First-principles data

* NbNiCu2 [P4mm, #99]: DFT (r2SCAN) volume 12.8 A^3/atom
* CrMo2Pt6Zn3 [Cmmm, #65]: BLYP (remark: not the ground state) density of states N(E) averaged over approximately EF ± 0.4 eV 0.572 states/eV per atom, spin polarization near the Fermi level 27.36 %, maximum local spin moment 2.737 μ_B
* L12 Pt3Al, biaxially strained by +0.8% in the (110) plane: CHGNet 0.3.0 (machine-learned potential) frequency of the lowest Γ-point optical mode (negative values denote imaginary frequencies) 50.25 cm-1
* CdBe7S5Se3 [P3m1, #156]: DFT (r2SCAN) (remark: without LO-TO splitting) highest optical phonon frequency at Γ 637 cm-1
* cubic gallium nitride, under an applied pressure of 8 GPa: PET-OMat-S (machine-learned potential) (remark: without LO-TO splitting) highest optical phonon frequency at Γ 548 cm-1 [experiment: GaN (F-43m) at ambient pressure: highest zone-centre phonon = 552 cm⁻¹]
* CoNi4 [Immm, #71]: DFT (LDA) computed band gap Eg 0.00 eV
* MoAs [P-6m2]: rev-vdW-DF2 volume 16.2 A^3/atom
* Pb3SnSe4 [R-3m, #166], biaxially strained by -3% in the (0001) plane: HISS strain energy 14.25 meV/atom, direction-averaged in-plane stress σip (positive for tension) -2.564 GPa